First-principles data

## Sc₅Se₄S in I4/m
r²SCAN+rVV10 results
computed energy band gap: 0.0 eV

## La₇Cu₁₆InO₃₂ in C2
hybrid DFT (HSE06) results
largest atom-resolved magnetic moment: 0.71 μB
spontaneous magnetization: 0.00 T
energy of the lowest non-ferromagnetic order relative to the ferromagnetic state: -1 meV per magnetic atom

## Nb₅Si₃B in P6₃/mcm, (101̄0) surface
DFT (r2SCAN) results
remark: on (10−10), O next to Nb, H to Nb and Si
Ea(H₂O* dissociation, r2SCAN): 0.42 eV
E_ads(dissociated H₂O, adjacent fragments, r2SCAN): -1.38 eV
r2SCAN saddle-point energy for H₂O dissociation: -0.427 eV

## Y₂PtGe in P2₁/m
DFT (r2SCAN) results
incompressibility: 95 GPa

## BiNiO(AsO₄) in P2₁/c
r²SCAN+U results
average volume per atom: 14 Å³/atom
measured: BiNiO(AsO4) (P-1): volume = 12.98 Å³/atom (diffraction)

## NbRuB₃ in Cmcm, (010) surface
DFT (r2SCAN) results
remark: on (010), next to Ru
Ea(H₂O* dissociation, r2SCAN): 1.22 eV
H₂O dissociation barrier starting from the gas-phase molecule at the r2SCAN level: 0.68 eV
E_ads(dissociated H₂O, adjacent fragments, r2SCAN): 0.26 eV
r2SCAN saddle-point energy for H₂O dissociation: 0.679 eV

## Bi₂Se in P3̄m1, (0001) surface
BEEF-vdW, on RPBE's structures results
H adsorption energy (BEEF-vdW): 0.10 eV

## NaGaSi₂O₆ clinopyroxene
hybrid DFT (HSE06) results
enthalpy of formation: -2.6 eV atom⁻¹

## Ge₅SeS₄ in C2/m
r²SCAN+rVV10 results
average volume per atom: 20 Å³/atom

## Rh2Zn2B in Cmcm
DFT (r2SCAN) results
enthalpy of formation: -0.4 eV atom⁻¹

## BaGdCl5 in C2/c
r²SCAN+rVV10 results
remark: the magnetic order is undecided
magnetic moment: 1.0 μB per atom

## Hf₈Te₇Se₃₃ in C2/m, spin-paired calculation
vdW-DF-cx results
enthalpy of formation: -0.6 eV atom⁻¹

## ZrV2O7 in Pa-3
DFT (r2SCAN) results
density ρ: 2.86 g cm⁻³
E_compound − E_competing phases: -35 meV atom⁻¹
atomisation energy per atom: 6.38 eV atom⁻¹
measured: density = 3.0223 g/cm³ (cubic, ceramic, 300 K, XRD Rietveld refinement)

## Zr₂AlC MAX phase, calcium dissolved at low concentration
DFT (LDA) results
solution energy of Ca at the solubility limit: 0.71 eV
misfit volume of Ca: 6.1 Å³

## HfGeAs in P4/nmm
DFT (r2SCAN) results
shear modulus: 72 GPa
Young's modulus: 181 GPa

## YCoAl₂ in Cmcm
r²SCAN+rVV10, from the elastic constants results
polycrystalline longitudinal sound velocity: 5.90 km s⁻¹
shear-wave speed in the polycrystal: 3.30 km s⁻¹
ΘD (elastic): 413 K

## LaRu3B2 in P6/mmm, (10-11) surface
DFT (r2SCAN) results
surface energy: 1.9 J m-2

## Mg2ZnS3 in Cmc21
r²SCAN+rVV10 results
magnetic moment: 0.0 μB per atom

## Pb₁₅Zr₁₆WO₄₈ in P1
DFT (r2SCAN) results
largest atom-resolved magnetic moment: 1.63 μB
spontaneous magnetization: 0.04 T

## Ti4TaAl3 in I4/mcm
DFT (r2SCAN) results
density ρ: 5.55 g cm⁻³
E_compound − E_competing phases: 55 meV atom⁻¹
atomisation energy per atom: 5.00 eV atom⁻¹
density of states at the Fermi energy: 0.66 per eV per atom

## Sr₂Ni₅Zn₁₂ in R3̄m
DFT (r2SCAN) results
shear modulus: 43 GPa
Young's modulus: 110 GPa

## Mg₃Hg₂Se₅ in Cmc2₁
r²SCAN+rVV10 results
magnetic moment: 0.0 μB per atom

## Co₆Ge₂Si in Amm2, arsenic dissolved at low concentration
DFT (r2SCAN) results
enthalpy of solution of As substituting for Ge: -0.04 eV
solution energy of As on the Ge site at saturation: 0.43 eV
change in supercell volume on replacing one germanium atom with arsenic: 0.0 Å³

## LaNiCuSn2 in P4/nmm, (100) surface, no spin
DFT (r2SCAN) results
work function: 4.1 eV